Simulation summary

As measured, LiH (Fm-3m) has a shear modulus of 35.6 GPa (powder, ultrasonic pulse-echo) and a Young's modulus of 76 GPa (polycrystal, 298 K, 7Li isotope, ultrasound).
Q: What does r2SCAN give for lithium hydride [P6_3/mmc, #194]?
A: The shear modulus G is 22 GPa and the Young's modulus E is 54 GPa.

Q: What does r2SCAN give for WTe7O24 [R-3]?
A: The shear modulus G is 115 GPa and the Young's modulus E is 254 GPa.

Q: What does r2SCAN give for WAlB [Cmcm]?
A: The shear modulus G is 160 GPa and the Young's modulus E is 395 GPa.

Q: What does r2SCAN give for SrZn2O3 [Imm2]?
A: The shear modulus G is 42 GPa and the Young's modulus E is 112 GPa.

Task: estimate the r2SCAN+U result for La2CuScO6 [P2_1/c, #14].
Answer: shear modulus G 81 GPa and Young's modulus E 209 GPa

Task: estimate the r2SCAN result for Re2RuIr [P-6m2, #187].
Answer: shear modulus G 213 GPa and Young's modulus E 539 GPa

Task: estimate the r2SCAN+rVV10 result for Cs2NaSn3Sb3 [P3m1, #156].
Answer: shear modulus G 15 GPa and Young's modulus E 38 GPa

Q: What does r2SCAN give for NiSc4N4H [I4/mmm, #139]?
A: The shear modulus G is 140 GPa and the Young's modulus E is 339 GPa.

Q: What does r2SCAN+rVV10 give for Na2ScIn3Te6 [P-3m1, #164]?
A: The shear modulus G is 20 GPa and the Young's modulus E is 52 GPa.

Task: estimate the r2SCAN result for SrWSiN4 [P6_3, #173].
Answer: shear modulus G 48 GPa and Young's modulus E 122 GPa

Q: What does r2SCAN give for CrMoN4 [P-6m2, #187]?
A: The shear modulus G is 214 GPa and the Young's modulus E is 507 GPa.

Task: estimate the r2SCAN+U result for SrLaTaVO6 [Pc, #7].
Answer: shear modulus G 79 GPa and Young's modulus E 202 GPa